{"formula": "Zr2Sn", "sg": "P4/nmm", "case": "lattice parameters set to Zr2Ge values", "xc": "HSE06", "density of states within about 0.2 eV of the Fermi level [states/eV per atom]": 0.480}
{"formula": "NbInF3", "sg": "Pm-3m", "xc": "vdW-DF3-opt1", "density of states within about 0.2 eV of the Fermi level [states/eV per atom]": 1.255}
{"formula": "Fe3Co4Sn2", "sg": "P-3m1", "case": "lattice parameters set to Fe3Co4Ge2 values", "xc": "EV93", "density of states within about 0.2 eV of the Fermi level [states/eV per atom]": 0.623, "spin polarisation near the Fermi level [%]": -41.54, "largest spin moment on one atom [μB]": 2.801}
{"formula": "MoPtAl", "sg": "Cmmm", "xc": "PBEsol", "density of states within about 0.2 eV of the Fermi level [states/eV per atom]": 0.495, "shear modulus (Hill average) [GPa]": 59.30, "Young's modulus (Hill average) [GPa]": 162.7, "Poisson's ratio (Hill average)": 0.372, "longitudinal speed of sound in a polycrystal [km/s]": 4.978, "transverse speed of sound in a polycrystal [km/s]": 2.247}
{"formula": "MnCo2Sn", "sg": "Fm-3m", "case": "+0.5% (111) biaxial strain", "xc": "HSEsol", "density of states within about 0.2 eV of the Fermi level [states/eV per atom]": 0.553, "spin polarisation near the Fermi level [%]": -48.20, "largest spin moment on one atom [μB]": 3.788, "experiment": "unstrained MnCo2Sn (L2_1, Fm-3m): ordered moment = 3.6 μB (for Mn)"}
{"formula": "Nb8Rh", "sg": "Fmmm", "xc": "SCAN+rVV10", "density of states within about 0.2 eV of the Fermi level [states/eV per atom]": 0.852}
{"formula": "Ru4NiAl5", "sg": "C2/m", "xc": "vdW-DF-cx", "density of states within about 0.2 eV of the Fermi level [states/eV per atom]": 0.506}
{"formula": "WZnAl2", "sg": "I-4m2", "xc": "r2SCAN", "density of states within about 0.2 eV of the Fermi level [states/eV per atom]": 0.117, "energy relative to the I4/mmm structure [meV/atom]": 32.56}
{"formula": "Y3MnAl3Ga2", "sg": "P-62m", "xc": "r2SCAN", "density of states within about 0.2 eV of the Fermi level [states/eV per atom]": 0.397, "spin polarisation near the Fermi level [%]": -51.94, "largest spin moment on one atom [μB]": 3.370}
{"formula": "HfPdSb", "sg": "P-62m", "xc": "TM", "density of states within about 0.2 eV of the Fermi level [states/eV per atom]": 0.744}
{"formula": "CrGa2Sb2", "sg": "Ibam", "xc": "PBEsol", "density of states within about 0.2 eV of the Fermi level [states/eV per atom]": 0.205, "spin polarisation near the Fermi level [%]": -1.74, "largest spin moment on one atom [μB]": 1.926, "experiment": "CrGa2Sb2 (orthorhombic Iba2): ordered moment = 1.5 μB (ceramic, for Cr, SQUID magnetometry)"}
{"formula": "indium monoantimonide (InSb)", "sg": "P-6m2", "case": "lattice parameters set to InBi values", "xc": "AM05", "density of states within about 0.2 eV of the Fermi level [states/eV per atom]": 0.560, "mean Fermi velocity [10⁵ m/s]": 9.560}